Compound	Space group	Method	Atomic volume [A^3/atom]	expt.
CuPt-ordered InAlP2	R3m	PBE	23.5	-
TiCr2Si6	No. 21	PBE	12.7	-
PdSe	P63/mmc	PBE	18.8	PdSe (P42/mbc): volume = 19.50 Å³/atom (153 K, diffraction)
SiGe	Pmma	PET-OMat-S (machine-learned potential)	21.9	-
InGa3O6	No. 146	SevenNet-l3i5 (machine-learned potential)	10.8	-
In2GaAlO6	No. 146	r2SCAN+rVV10	10.5	-
PtSnSe	P213	PBE	21.5	-
Rb2HgO2	Fmmm	MACE-MPA-0 (machine-learned potential)	25.7	Rb2HgO2 (I4/mmm): volume = 24.20 Å³/atom (diffraction)
In3AlGa2N6	No. 157	r²SCAN	13.3	-
Bi2Sb2SeSTe4	Cm	PBE+D3	31.8	-
Sn3Ge5	No. 215	PBEsol	27.4	-
CsCl-type iron monoaluminide	-	PBEsol	11.5	volume = 12.32 Å³/atom (diffraction)
Pb3CdSn2Te3Se3	No. 38	PBEsol	29.3	-
hexagonal tungsten disilicide	No. 180	r²SCAN	13.4	WSi2 (I4/mmm): volume = 13.48 Å³/atom (diffraction)
Sc2AlN3	No. 12	PBE	10.5	-
PdNiGe2	Pmn21	PBE	15.2	-